First-principles data

RbCuVO4 [P31c] by PBE+U => volume 18.1 Å³/atom
Co2MnO10Sr5 [Cm] by PBE+U => volume 14.3 Å³/atom
ordered WSe1.75Te0.25 [Pm], (001) plane strained biaxially by -1.6% by PBE+D3(BJ) => volume 19.9 Å³/atom
Hf2IrAgSn2 [R3m] by DFT-LDA => volume 20.7 Å³/atom
SnGe2Te3 [P-3m1], +2% biaxial strain in the (0001) plane by DFT (PBEsol) => volume 27.9 Å³/atom
Ge2Sn [Pnnm] by DFT (PBEsol) => volume 23.5 Å³/atom
cubic sodium selenoantimonate by DFT (PBE) => volume 27.1 Å³/atom [observed: volume 26.38 Å³/atom (diffraction)]
ordered Sn0.125Si0.875C [Cm], uniaxial [001] strain of -1.5% by DFT (PBE) => volume 11.0 Å³/atom